Computed values

HSE06 gives SnGeTe₂ in #43 a calculated energy band gap of 0.62 eV. r2SCAN predicts that the (100) facet of AgFeKF₆ in #5 (thickness t = 8.8 Å) has a calculated energy band gap of 0.57 eV. HSE06 gives NbTi₅ in #38 a calculated energy band gap of 0.00 eV. In experiments on CoPS (pyrite-type derivative, tetragonal), the band gap is 0.4 eV (298 K). HSE06 gives CoPS in #14 a calculated energy band gap of 1.31 eV. LDA gives Mg₂SeS in #42 a calculated energy band gap of 2.64 eV. PBEsol predicts that Ga₂Ca₃O₆ in #139 has a calculated energy band gap of 1.62 eV. HSEsol predicts that the (001) facet of SiSn in #199 (film thickness: 14.3 Å, termination: H) has a calculated energy band gap of 0.00 eV. In experiments on bulk AuNb3 (A15, Pm-3n), the band gap is 0 eV (a metal, no gap). HISS gives the (110) facet of AuNb₃ in #123 (thickness t = 4.8 Å) a calculated energy band gap of 0.00 eV. M06-2X predicts that Bi₅Sb₃S₁₂ in #6 has a calculated energy band gap of 4.07 eV. LDA gives the (11-20) facet of SnPb₃S₃Se in #160 (thickness t = 10.4 Å) (remark: doubtful: the cell's symmetry or starting geometry may have kept it from a lower structure) a calculated energy band gap of 0.70 eV. PBEsol gives the (110) facet of Sn₄Pt₃ in #12 (thickness t = 8.0 Å) a calculated energy band gap of 0.00 eV. HSE06 gives MnFe3Co2Ni4 in Pmm2 (remark: doubtful: it relaxed to a cell whose proportions differ from the given one's by over 8%) a calculated energy band gap of 0.00 eV. GAM gives the (110) facet of RhNbTaTi in #216 (thickness t = 4.5 Å) a calculated energy band gap of 0.00 eV. r²SCAN+rVV10 gives Al₄CuNi₂ in #139 a calculated energy band gap of 0.00 eV. MS-PBEl predicts that the (100) facet of SnRhSr in #129 (thickness t = 9.0 Å) has a calculated energy band gap of 0.00 eV. HISS gives the (010) facet of ZnCdMgSe₃ in #44 (thickness t = 4.2 Å) a calculated energy band gap of 3.55 eV. HSE06 gives LiNaBa₂Te₂F₂ in #115 a calculated energy band gap of 3.53 eV. DD-r²SCANH predicts that MgCa₅Se₆ in #189 has a calculated energy band gap of 3.93 eV. HSE06 gives the (100) facet of Ir₂TaYSb₂ in #31 (thickness t = 11.2 Å) a calculated energy band gap of 0.38 eV. HISS gives the (11-20) surface of Ga4BP4Sb in R3m (3.8 Å film) a calculated energy band gap of 2.26 eV. HSEsol gives the (100) facet of Pt₄Si in #129 (thickness t = 5.9 Å) a calculated energy band gap of 0.00 eV. HISS gives NiIr₂O₆ in #136 a calculated energy band gap of 0.00 eV. HSE06 gives the (100) facet of In₂TeS₄ in #87 (thickness t = 14.5 Å) a calculated energy band gap of 2.33 eV. As measured, bulk Cr2N (P-31m) has a band gap of 0 eV (metallic, no gap). r2SCAN gives the (10-10) surface of beta-Cr2N in P-31m (12.3 Å film) a calculated energy band gap of 0.00 eV. HSE06 gives the (010) facet of SnZnCu₂SeTe₃ in #8 (thickness t = 4.2 Å) a calculated energy band gap of 1.55 eV. r2SCAN gives the (101) facet of PdRh₂Si₂ in #127 (thickness t = 10.3 Å) a calculated energy band gap of 0.00 eV. SCAN predicts that NbTa₂Hf₄C₇ in #12 has a calculated energy band gap of 0.00 eV. When bulk Pd3Fe (Pm-3m) is measured, the band gap is 0 eV (a metal, no gap). HSE03 predicts that the (311) facet of L12 Pd₃Fe (thickness t = 6.9 Å) has a calculated energy band gap of 0.00 eV. Measurements on PdTe (P63/mmc) find a band gap of 0 eV (a metal, no gap). LDA gives kotulskite (PdTe) a calculated energy band gap of 0.00 eV. rVV10 predicts that Co₃CrTe₄Br₄ in #1 has a calculated energy band gap of 0.29 eV. HSE06 predicts that the (010) surface of SrAu2SnSe4 in I222 (11.8 Å film) has a calculated energy band gap of 1.92 eV. PBEsol predicts that InAgLaSr in #216 has a calculated energy band gap of 0.00 eV.